First-principles data

HSE06 predicts that trigonal La5YO9 in P31m, No. 157 has a V/N of 15.8 A^3/atom.

r2SCAN-L gives monoclinic Ba3Ca3SeS5 in Cm, No. 8 a V/N of 28.0 A^3/atom.

r2SCAN predicts that tetragonal Au2ZnSiTe4 in I-42m, No. 121 has a V/N of 29.4 A^3/atom.

HISS+SOC gives YInO3 in Pnma (at 3 GPa) a V/N of 12.5 A^3/atom. In the lab, YInO3 (P63cm) at ambient pressure shows a volume of 13.86 Å³/atom (diffraction).

SevenNet-l3i5 (machine-learned potential) gives Rb2P2SO5 in Imm2 a V/N of 22.3 A^3/atom.

HSE06 predicts that ZnTl2Se4 in P-42m has a V/N of 28.6 A^3/atom.

HSE06 gives AlB2-type YB2 a V/N of 12.0 A^3/atom. Measurements on it find a volume of 11.98 Å³/atom (diffraction).

r2SCAN predicts that tetragonal K3VO4 in I-42m, No. 121 ((001) plane strained biaxially by -1%) has a V/N of 20.0 A^3/atom. When unstrained K3VO4 (I-42m) is measured, the volume is 17.82 Å³/atom (diffraction).

r2SCAN predicts that hexagonal WN in P63mc, No. 186 has a V/N of 10.1 A^3/atom. As measured, WN (P-6m2) has a volume of 10.23 Å³/atom (diffraction).

r2SCAN+rVV10 predicts that Sr3Ga2O6 in I4/mmm has a V/N of 13.5 A^3/atom.

OFR2 predicts that NiSn in P63/mmc (-0.75% uniaxial strain along [0001]) has a V/N of 16.7 A^3/atom. When unstrained NiSn (P63/mmc) is measured, the volume is 18.18 Å³/atom (diffraction).

vdW-DF gives trigonal PbGe8Si3 in P3m1, No. 156 a V/N of 26.1 A^3/atom.

PBEsol gives tetragonal Na2AlF5 in P4/mmm, No. 123 a V/N of 13.5 A^3/atom.

vdW-DF2 gives rhombohedral BaGeO in R-3m, No. 166 a V/N of 28.5 A^3/atom.

PET-MAD-S 1.6 (machine-learned potential) gives Rh2Cu3 in R-3m (+1% biaxial strain in the (0001) plane) a V/N of 12.8 A^3/atom.

PBEsol predicts that tetragonal In4AlSb5 in I-4, No. 82 has a V/N of 33.4 A^3/atom.